DFT results

monoclinic NaTiSe<sub>4</sub> (space group P2<sub>1</sub>/c), biaxially strained by +3% in the (010) plane
functional: HSE06
computed band gap: 1.85 eV

cubic MgV<sub>3</sub>N (space group Pm-3m)
functional: r2SCAN+SOC
DOS within ~0.2 eV of E<sub>F</sub>: 0.781 states/eV per atom
largest single-site spin moment (m<sub>max</sub>): 0.829 Bohr magnetons
largest absolute orbital contribution to an atom's magnetic moment: 0.016 Bohr magnetons

orthorhombic RuCu<sub>2</sub> (space group Cmcm)
functional: PBEsol
Θ<sub>D</sub> (elastic): 357.5 K

orthorhombic CoPd (space group Pnma)
functional: r2SCAN+rVV10
DOS within ~0.2 eV of E<sub>F</sub>: 0.614 states/eV per atom
electron spin polarization in an energy window around E<sub>F</sub>: -63.89 %
largest single-site spin moment (m<sub>max</sub>): 2.177 Bohr magnetons
experimental value: CoPd (alloy, Fm-3m): ordered moment 2 μB (for Co, neutron diffuse scattering)

PbSb2O6 (space group P-31m), -1.5% biaxial strain in the (0001) plane
functional: PBE0@PBE
computed lowest direct band-gap energy E<sub>dir</sub>: 4.624 eV

tetragonal Nb<sub>2</sub>TiMo (space group P4/mmm), [001] axis strained uniaxially by -0.5%
functional: PBEsol
volume: 16.5 Å³/atom

tetragonal Ac<sub>2</sub>HfN<sub>2</sub>S<sub>2</sub> (space group I4/mmm)
functional: MN15-L
electron effective mass: 0.40 m_0

trigonal Ni<sub>9</sub>BiSb<sub>2</sub>O<sub>3</sub> (space group P-3m1), shear strain of +3.6% between the [0001] and [1-100] directions
functional: BEEF-vdW
DOS within ~0.4 eV of E<sub>F</sub>: 0.732 states/eV per atom